Calculated properties

At the PBE0@PBE level, the (0001) surface of beta-Ge3N4 (space group P63/m) (7.7 Å thick) shows a calculated band gap of 2.81 eV. According to PBE0@PBE, Zn3GaAl2In3O12 (space group Cm) has a calculated band gap of 4.13 eV. At the HSE06 level, B2Te5 (space group I4/m) shows a calculated band gap of 1.31 eV. In the lab, bulk GaAgS2 (I-42d) shows a band gap of 2.7 eV (300 K, thermal gap). At the HSE06@PBE level, the (110) surface of chalcopyrite GaAgS2 (5.9 Å thick) shows a calculated band gap of 2.69 eV. Experimentally, bulk NaF (Fm-3m) has a band gap of 12.0 eV (298 K, approximate value). At the HSE06@PBE level, the (001) surface of rock-salt NaF (space group Fm-3m) (11.3 Å film) shows a calculated band gap of 7.85 eV. In experiments on bulk GeBiSbTe4 (trigonal, R-3m), the band gap is 0.2 eV. According to HSE06, an ultrathin sheet of GeBiSbTe4 (space group R3m) (2 ML) has a calculated band gap of 0.78 eV. At the PBEsol level, Al2PSb (space group P-4m2) shows a calculated band gap of 0.52 eV. According to LDA, TaHfN2 (space group P-6m2) has a calculated band gap of 0.00 eV. At the RPBE level, the (100) surface of NaZnSb (space group P4/nmm) (11.0 Å film) shows a calculated band gap of 0.17 eV. According to HSE06@PBE, a sheet of Bi4SeS5 (space group Pm) (1 layer) has a calculated band gap of 1.64 eV. At the PBE level, Pt2GeSi (space group P21/m) shows a calculated band gap of 0.00 eV. According to PBEsol, CdZnMg6S8 (space group P-1) (remark: doubtful: it relaxed to a cell whose proportions differ from the given one's by over 8%) has a calculated band gap of 1.62 eV. According to PBEsol, the (001) surface of FeKCl3 (space group Pnma) (21.3 Å thick) has a calculated band gap of 0.00 eV. According to PBE, the (100) surface of Al5P4As (space group I-4) (17.6 Å thick) has a calculated band gap of 0.58 eV. At the LDA (VWN) level, an ultrathin sheet of GaInSe2 (space group P63mc) (3 ML) shows a calculated band gap of 0.61 eV. At the r²SCAN+rVV10 level, a sheet of Ta2Se5 (space group Pmmn) (1 layer) shows a calculated band gap of 1.05 eV. As measured, PdBi (orthorhombic, Cmc21) has a band gap of 0 eV (a metal, no gap). According to PW91, PdBi (space group P63/mmc) has a calculated band gap of 0.00 eV. In experiments on bulk TiO2 (rutile, P42/mnm), the band gap is 3.1 eV (nominal reported gap). At the HSEsol level, the (001) surface of rutile (TiO2) (4.5 Å thick) shows a calculated band gap of 2.91 eV. According to PW91, La4Mg3Zn (space group Im-3m) has a calculated band gap of 0.00 eV. According to HSE06, an ultrathin sheet of SnGeBi4Se8 (space group Cm) (layer number N = 1) has a calculated band gap of 0.24 eV. At the PBEsol level, the (010) surface of AlInGa4P4As2 (space group Cm) (11.9 Å film) shows a calculated band gap of 0.77 eV. According to HSE06, the (010) surface of GeSi2N4 (space group P21/m) (4.4 Å thick) has a calculated band gap of 1.74 eV. Measurements on bulk La2O3 (P-3m1) find a band gap of 5.5 eV. At the HSE06@PBE level, the (10-11) surface of hexagonal La2O3 (space group P-3m1) (8.9 Å thick) shows a calculated band gap of 2.49 eV. According to PBE, Al2PAs (space group Cm) has a calculated band gap of 1.51 eV. At the PBE level, fluorite-type NiSi2 shows a calculated band gap of 0.00 eV. At the HSE06 level, a (10-10) film of TiS (about 8 Å thick, with O for the outermost S) shows a calculated band gap of 0.00 eV. At the PW91 level, a film, in (100) orientation, of Al4Sr (approximately 9 Å thick) shows a calculated band gap of 0.00 eV. In the lab, NbYO4 (monoclinic fergusonite, C2/c) shows a band gap of 4.55 eV (powder, UV-vis diffuse reflectance). According to HSE06@PBE, NbYO4 (space group I-4m2) has a calculated band gap of 3.84 eV. As measured, Ga0.5In0.5As (alloy, F-43m) has a band gap of 0.72 eV (polycrystal, 300 K, direct, n = 5e16 to 2.5e18 cm-3, photoconductivity). According to HSE06, CuPt-ordered GaInAs2 (space group R3m) has a calculated band gap of 0.48 eV. At the HSE03 level, MgNaP (space group Cmc21) shows a calculated band gap of 1.37 eV. According to LDA, V2ZrHfH8 (space group R-3m) has a calculated band gap of 0.00 eV. In experiments on Ba0.5Sr0.5TiO3 (alloy, Pm-3m), the optical gap is 3.96 eV (film). According to HSE06, Ti2SrBaO6 (space group R3m) has a calculated band gap of 3.58 eV.